DFT results

* K2SnO3 (space group Pnma), +1.5% biaxial strain in the (100) plane: MACE-MPA-0 (machine-learned potential) atomic volume 19 Å³/atom; vs experiment: unstrained K2SnO3 (Pnma): volume 17.66 Å³/atom (diffraction)
* Ir$_{2}$Pd$_{2}$Si$_{3}$Ge (space group Pm): WC DOS within ~0.2 eV of E$_{F}$ 0.189 states/eV per atom
* cubic GeTiO$_{3}$: PBEsol Hill-averaged shear modulus G$_{H}$ 88.36 GPa, VRH Young's modulus 230.8 GPa, elastic stiffness c11 347.7 GPa, elastic stiffness c12 123.3 GPa, elastic stiffness c44 75.27 GPa
* MoCoAl2 (space group P4/mmm): MACE-MPA-0 (machine-learned potential) bulk modulus B 172 GPa
* Pb$_{4}$SSe$_{2}$Te (space group Pmmm): PET-OMat-S (machine-learned potential) formation energy from the elements -0.5 eV per atom
* CoCuAl3 (space group I4mm), +1% biaxial strain in the (001) plane: PBE DOS within ~0.2 eV of E$_{F}$ 0.380 states/eV per atom, strain energy 1.168 meV per atom, average in-plane stress (σ$_{xx}$ + σ$_{yy}$)/2 (tensile > 0) 1.345 GPa
* MoCo$_{3}$Ge$_{4}$ (space group R3): PBE magnetic moment 0.2 μB/atom
* GeSSe, 2D sheet, same cell size and shape as SnSSe: LDA computed band gap 0.4 eV
* 4H-zinc monosulfide, P63mc (form 2) before relaxation: PBEsol E − E(P63mc, form 1) 0.40 meV per atom
* TiNbGeSi$_{3}$ (space group C2), uniaxial strain ε = -1% along [100]: PBEsol lattice parameter a 4.776 angstrom, lattice parameter b 8.341 angstrom, unit-cell parameter c 4.942 angstrom, crystallographic density D$_{x}$ 5.729 g/cm3, avg. NN distance r$_{NN}$ 2.555 angstrom, minimum distance from Si to its nearest neighbors 2.537 angstrom
* AgInSeS (space group I212121): HSE06@PBE computed band gap 1.0 eV
* RhCo (space group R$\bar{3}$m), -2% biaxial strain parallel to (11$\bar{2}$0): PBEsol DOS within ~0.2 eV of E$_{F}$ 1.268 states/eV per atom, average v$_{F}$ 3.532 10⁵ m/s, spin polarization P close to the Fermi level -13.02 %, maximum atom-resolved spin moment 1.614 Bohr magnetons, strain energy 16.70 meV per atom, average in-plane stress (σ$_{xx}$ + σ$_{yy}$)/2 (tensile > 0) -11.07 GPa
* PbCdTe$_{2}$ (space group Pmn2$_{1}$): PET-MAD-S 1.6 (machine-learned potential) min. optical phonon freq. at Γ (imag. as negative) 27.63 cm⁻¹
* CoZnO$_{2}$ (space group P3m1), -0.75% biaxial strain parallel to (0001): LDA+U (remark: not the ground state) maximum atom-resolved spin moment 2.723 Bohr magnetons
* MnCoPdNi (space group Pmmm): PBE magnetic moment 1.5 μB/atom
* actinium mononitride (space group P6$_{3}$mc), +0.75% biaxial strain parallel to (0001): LDA DOS within ~0.2 eV of E$_{F}$ 0.072 states/eV per atom
* Sr$_{2}$CaF$_{6}$ (space group Immm), +3.6% biaxial strain parallel to (001): PET-MAD-S 1.6 (machine-learned potential) atomic volume 16 Å³/atom
* TaVC2 (space group R-3m): PBE DOS within ~0.2 eV of E$_{F}$ 0.406 states/eV per atom, average v$_{F}$ 4.921 10⁵ m/s
* NbMoRuCo (space group Pmmm), -2.4% biaxial strain in the (001) plane: PBE distance from Co to its farthest first-shell neighbor 2.801 angstrom, lattice strain perpendicular to the (001) planes 3.366 %
* rock-salt TiN (space group Fm-3m), -2% uniaxial strain along [001]: PBEsol atomic volume 9 Å³/atom; vs experiment: unstrained TiN (Fm-3m): volume 9.51 Å³/atom (diffraction)
* LiSrVF$_{6}$ (space group P$\bar{3}$1c): r²SCAN maximum atom-resolved spin moment 1.850 Bohr magnetons
* Pt2Pd3Ge2Si3 (space group P3m1): SevenNet-0 (machine-learned potential) (remark: doubtful: it relaxed to a cell whose proportions differ from the given one's by over 8%) bulk modulus B 116 GPa
* beryllium telluride (space group F$\bar{4}$3m): r²SCAN+D4 bulk modulus B 61 GPa; vs experiment: bulk modulus 66.8 GPa
* Ge$_{5}$Si$_{11}$ (space group Pm), +2% biaxial strain parallel to (010): r²SCAN lattice parameter a 6.845 angstrom, lattice parameter b 3.849 angstrom, unit-cell parameter c 13.08 angstrom, crystallographic density D$_{x}$ 3.239 g/cm3, avg. NN distance r$_{NN}$ 2.390 angstrom, minimum distance from Ge to its nearest neighbors 2.399 angstrom